DFT results

In the lab, SrCoO3 (cubic perovskite, Pm-3m) shows a saturation moment per atom of 0.5 μB.
Q: What does AM05 give for cubic perovskite SrCoO3 in Pm-3m (spins alternating (001) planes)?
A: The magnetization M is 0.0 μ_B/atom.

Q: What does r²SCAN give for F6 Fe4 Hg3 O6 in I$\bar{4}$2m?
A: The magnetization M is 0.0 μ_B/atom.

Q: What does r²SCAN give for chromium vanadate-III (remark: not the ground state)?
A: The magnetization M is 0.5 μ_B/atom.

Q: What does GGA-PBEsol give for Cd3 Co2 Mg1 O6 in P31m (remark: not the ground state)?
A: The magnetization M is 0.5 μ_B/atom.

Q: What does PBE+U give for Co1 Cr4 Fe7 O16 in P$\bar{4}$m2?
A: The magnetization M is 0.6 μ_B/atom.

Task: estimate the r²SCAN result for Ni3 O8 Ta2 in P$\bar{1}$.
Answer: magnetization M 0.5 μ_B/atom

Q: What does PW91 give for a sheet of V2SSe3?
A: The magnetization M is 0.3 μ_B/atom.

Q: What does revTPSS give for O4 V1 W1 in Cmmm?
A: The magnetization M is 0.4 μ_B/atom.

Q: What does WC give for O4 Ta1 Ti1 in Cmmm?
A: The magnetization M is 0.1 μ_B/atom.

Q: What does GGA-PBEsol give for B3 Fe2 Ni1 in Cmcm ((001) in-plane biaxial strain of -4.5%)?
A: The magnetization M is 0.0 μ_B/atom.

Experiment gives unstrained CrTe (P63/mmc) a saturation moment per atom of 1.25 μB (0 K).
Task: estimate the GGA-PBEsol result for NiAs-type CrTe in P63/mmc (-1% biaxial strain in the (0001) plane).
Answer: magnetization M 1.7 μ_B/atom

Task: estimate the WC result for Cr1 N5 Ti4 in R$\bar{3}$m (P = 3 GPa).
Answer: magnetization M 0.2 μ_B/atom

Task: estimate the revTPSS result for VO2 in Pmc21 (remark: not the ground state).
Answer: magnetization M 0.0 μ_B/atom

Q: What does GGA-PBE give for Hf1 N2 V1 in Imm2 (same cell size and shape as NbVN$_2$)?
A: The magnetization M is 0.2 μ_B/atom.

Q: What does GGA-PBE give for Fe7Co6Ni in P2/m (-0.5% biaxial strain in the (001) plane)?
A: The magnetization M is 2.2 μ_B/atom.

Q: What does PBE+D3(BJ) give for Ag2 Mn1 O4 Si1 in P$\bar{3}$m1 ((0001) in-plane biaxial strain of +4.5%)?
A: The magnetization M is 0.3 μ_B/atom.

In the lab, unstrained Co1 Fe1 Mn1 Ni1 (fcc, Fm-3m) shows a saturation moment per atom of 0.19 μB (as-cast, not at 0 K).
Q: What does WC give for Co1 Fe1 Mn1 Ni1 in Pmmm (same cell size and shape as FeCoPdNi)?
A: The magnetization M is 1.6 μ_B/atom.

In experiments on unstrained In1 Mn1 Ni2 (L21, Fm-3m), the saturation moment per atom is 1.11 μB (spontaneous magnetisation at 4.2 or 5 K).
Q: What does optB86b-vdW give for In1 Mn1 Ni2 in Fm$\bar{3}$m ((001) in-plane biaxial strain of -0.8%)?
A: The magnetization M is 1.0 μ_B/atom.

Q: What does GGA-PBE give for Co1 Fe1 Mn2 in F$\bar{4}$3m ((111) in-plane biaxial strain of +2%)?
A: The magnetization M is 1.7 μ_B/atom.

Task: estimate the WC result for CsCl-type cobalt monosilicide in Pm$\bar{3}$m.
Answer: magnetization M 0.2 μ_B/atom

Q: What does PW91 give for K2NiO2 in I4/mmm (-3.6% biaxial strain in the (001) plane)?
A: The magnetization M is 0.4 μ_B/atom.

Q: What does RPBE give for Na1 Se2 V1 in R$\bar{3}$m?
A: The magnetization M is 0.5 μ_B/atom.

Task: estimate the GGA-PBEsol result for Co6 Cu1 in R$\bar{3}$m ((0001) in-plane biaxial strain of -1%).
Answer: magnetization M 1.4 μ_B/atom

Q: What does GGA-PBEsol give for MgCo3O4 in Amm2 (remark: not the ground state)?
A: The magnetization M is 1.1 μ_B/atom.

Q: What does SCAN give for Ga2 In1 Mn9 in P$\bar{6}$2m (+2% biaxial strain in (0001), no Poisson relaxation)?
A: The magnetization M is 2.3 μ_B/atom.

Q: What does GGA-PBE give for RuAsBr in P-6m2 (on the lattice of MoAsBr)?
A: The magnetization M is 0.0 μ_B/atom.

Task: estimate the GGA-PBEsol result for F4 In1 Ti1 in P$\bar{4}$3m.
Answer: magnetization M 0.2 μ_B/atom

Q: What does WC give for FeO (iron(II) oxide) in Fm$\bar{3}$m?
A: The magnetization M is 2.0 μ_B/atom.

Q: What does LDA give for CrMnP2S6 in C2 (+1% biaxial strain in the (001) plane)?
A: The magnetization M is 0.7 μ_B/atom.

Task: estimate the RPBE result for Fe3 N4 in Fd$\bar{3}$m.
Answer: magnetization M 0.4 μ_B/atom

Task: estimate the mBJ result for Ni3 O4 Zn1 in R$\bar{3}$m.
Answer: magnetization M 0.0 μ_B/atom

Q: What does AM05+U give for Hf1 S4 V1 in Pc?
A: The magnetization M is 0.2 μ_B/atom.